Simulation summary

Co$_{2}$PdSn$_{4}$ in R$\bar{3}$m, rhombohedral
functional: HSE
lowest optical phonon at the zone centre (negative if imaginary): 92.31 cm⁻¹

Ta$_{2}$Co$_{3}$Ni in R$\bar{3}$m, rhombohedral
functional: LDA
remark: doubtful: it includes the strain energy of another functional's geometry
formation energy: -0.29 eV/atom

CaRh$_{3}$Ga$_{2}$ in P6/mmm, hexagonal
functional: PET-OMAD-S (machine-learned potential)
formation energy: -0.64 eV/atom

Ta4CN3 in P2/m
functional: HSE12
density of states within about 0.2 eV of the Fermi level: 0.228 states/eV per atom

ordered Mg$_{0.5}$Cd$_{0.25}$Zn$_{0.25}$O in P4mm, tetragonal
functional: MACE-MPA-0+D3(BJ) (machine-learned potential)
remark: without LO-TO splitting
highest zone-center phonon frequency: 552 cm-1

TiNbCN in Pmma, orthorhombic
functional: GGA-PBEsol
volume: 10.2 Å³/atom

AlC$_{2}$ in P6/mmm, hexagonal, on the lattice of AlB2
functional: HISS
mean Fermi velocity: 9.761 10⁵ m/s

Mo2WB2 in P4/mbm
functional: BEEF-vdW
volume: 11.6 Å³/atom

Nb$_{2}$Fe in P$\bar{3}$m1, trigonal, on the lattice of Nb2Ru
functional: HSE
remark: doubtful
lowest optical phonon at the zone centre (negative if imaginary): 116.3 cm⁻¹

HgIn$_{2}$PbBr$_{4}$ in C2/m, monoclinic
functional: HSE
mean electron effective mass: 0.37 m_e

ordered CaSe$_{0.25}$Te$_{0.75}$ in Cmmm, orthorhombic
functional: r²SCAN
remark: without LO-TO splitting
highest zone-center phonon frequency: 242 cm-1

AgAlS$_{2}$ in Pna2$_{1}$, orthorhombic, at 4 GPa
functional: r2SCAN+D4
computed band gap: 2.87 eV
measured: AgAlS2 (chalcopyrite, I-42d) at ambient pressure: band gap 3.13 eV

AgIn$_{2}$Sn in Cm, monoclinic
functional: BEEF-vdW
computed band gap: 0.00 eV

Ir, +1.6% biaxial strain in the (111) plane, other dimensions held
functional: GGA-PBEsol
phonon-limited resistivity at 300 K: 5.1 μΩ cm
measured: unstrained Ir (Fm-3m): resistivity 5.29 μΩ cm (291 K)

ordered Ga$_{0.25}$Al$_{0.75}$Sb$_{0.75}$As$_{0.25}$ in Pmm2, orthorhombic, +1.5% biaxial strain in the (100) plane
functional: BEEF-vdW
remark: without LO-TO splitting
highest zone-center phonon frequency: 323 cm-1

V4GeSiN2 in P-6m2
functional: PET-OMAD-S (machine-learned potential)
shear modulus (Hill average): 95.53 GPa
Young's modulus (Hill average): 245.4 GPa
elastic constant C11: 289.3 GPa
elastic constant C12: 123.6 GPa
elastic constant C13: 143.6 GPa
elastic constant C33: 311.8 GPa

AgH4MoNSe4 in I-4
functional: rMGGAC
hole mass (harmonic mean over directions): 1.244 m_e

Y$_{3}$TaSe$_{7}$ in Cmcm, orthorhombic
functional: MACE-MPA-0 (machine-learned potential)
lowest optical phonon at the zone centre (negative if imaginary): -59.52 cm⁻¹

AuGa4AlSb6 in P3m1
functional: GGA-PBEsol
density of states within about 0.4 eV of the Fermi level: 0.262 states/eV per atom
shear modulus (Hill average): 18.19 GPa
Young's modulus (Hill average): 49.09 GPa
elastic constant C11: 82.50 GPa
elastic constant C12: 38.94 GPa
elastic constant C13: 39.03 GPa

ordered Ga$_{0.25}$Al$_{0.75}$N in Cm, monoclinic
functional: HSE
computed band gap: 4.91 eV
measured: Ga0.25Al0.75N (alloy, wurtzite, P63mc): band gap 5.25 eV (film, 300 K, deep-UV photoluminescence)

Ca$_{3}$WO$_{6}$ in C2/m, monoclinic
functional: r2SCAN+rVV10
volume: 13.0 Å³/atom
measured: Ca3WO6 (P21/c): volume 12.91 Å³/atom (diffraction)

CsLiMgTe2 in I-4m2
functional: WC
volume: 32.7 Å³/atom

Ag5BrI4 in I4/mmm, +1% biaxial strain in the (110) plane
functional: CHGNet 0.3.0+D3(BJ) (machine-learned potential)
energy relative to the unstrained cell: 0.632 meV/atom
mean in-plane stress, positive in tension: 0.383 GPa

ordered CsHgBrI$_{1.5}$Cl$_{0.5}$ in Pm, monoclinic
functional: GGA-PBEsol
highest zone-centre vibration of the computed cell: 237.6 cm⁻¹

ordered Hf$_{0.25}$Zr$_{0.75}$N in Pm$\bar{3}$m, cubic
functional: r²SCAN
electron-phonon coupling constant λ: 0.858
electrons' mean free path at 300 K: 4.688 nm

Mg$_{2}$SO in Cmmm, orthorhombic
functional: HSE
computed band gap: 3.33 eV

eta-AuSn$_{4}$ in Ccce, orthorhombic, +1.6% biaxial strain in the (001) plane
functional: HSE03+SOC
volume: 25.8 Å³/atom
measured: unstrained AuSn4 (Aea2): volume 24.84 Å³/atom (diffraction)

YPtInAl$_{4}$ in P4/mmm, tetragonal
functional: GGA-PBEsol
phonon-limited resistivity at 300 K: 17.9 μΩ cm

Ca4CuAu3Ga2 in Cm
functional: HSE12s
density of states within about 0.4 eV of the Fermi level: 0.387 states/eV per atom
energy of mixing from Ca2Cu2Ga and Ca2Au2Ga in the Immm structure: -11.57 meV/atom

ordered Cd$_{0.5}$Mg$_{0.5}$S$_{0.5}$Se$_{0.5}$ in Cm, monoclinic
functional: r2SCAN+D3(BJ)-ATM
computed smallest direct gap: 2.210 eV

ScAuTe$_{2}$ in R$\bar{3}$m, rhombohedral
functional: PET-OMat-S (machine-learned potential)
elastic constant C44: 4.19 GPa
Poisson's ratio (Hill average): 0.380

CdS in P4$_{2}$/mnm, tetragonal, -3.6% uniaxial strain along [110], other dimensions held
functional: GW (G0W0 from HSE06)
computed band gap: 2.60 eV
measured: unstrained CdS (wurtzite, P63mc): band gap 2.45 eV (direct)